Simulation summary

Crystal & Symmetry & Case & Functional & Remark & Resistivity at 300 K [μΩ cm] & experimental value \\
\hline
CsCl-type RuZr & - & - & PBEsol & - & 6.4 & - \\
C15 LaPt$_{2}$ & Fd$\bar{3}$m & - & PBEsol & - & 27.6 & - \\
inverse perovskite SnCa$_{3}$N & - & - & r2SCAN & - & 53.2 & - \\
B2 PdCu & Pm-3m & at 5 GPa & PBEsol & - & 4.1 & PdCu (Pm-3m) at ambient pressure: resistivity 5.48 μΩ cm (polycrystal, 295 K, resistometry) \\
AlRu & Pm$\bar{3}$m & lattice parameters set to RuSi values & r2SCAN & - & 5.4 & unstrained AlRu (Pm-3m): resistivity 14.3 μΩ cm (polycrystal, 300 K, van der Pauw) \\
RuRh & P3m1 & - & PBEsol & - & 9.4 & - \\
Ru$_{2}$CaP$_{2}$ & I4/mmm & lattice parameters set to LaRu$_{2}$P$_{2}$ values & PBEsol & - & 53.1 & - \\
β-brass (CuZn) & Pm-3m & - & PBEsol & - & 4.4 & resistivity 6 μΩ cm (298 K) \\
NaCl-type HfC & - & - & r2SCAN & - & 13.1 & resistivity 45 μΩ cm (rock salt) \\
AuIn2 & Fm-3m & +0.5% uniaxial strain along [001] & PBEsol & - & 7.8 & unstrained AuIn2 (Fm-3m): resistivity 6.3 μΩ cm (273 K) \\
L11 PtCu & R-3m & +4.5% uniaxial strain along [0001] & PBEsol & - & 3.7 & - \\
WNb & P4/mmm & superlattice with 3/3 periodicity & PBEsol & - & 6.5 & - \\
Mo$_{2}$WTa & F$\bar{4}$3m & - & r2SCAN & - & 5.3 & - \\
purple plague (Al$_{2}$Au) & - & under biaxial strain of -1% in the (001) plane & PBEsol & - & 5.8 & unstrained Al2Au (Fm-3m): resistivity 8 μΩ cm \\
YP & Fm$\bar{3}$m & - & r2SCAN & doubtful & 33.5 & - \\
AlWC2 & P-6m2 & - & PBEsol & - & 8.4 & - \\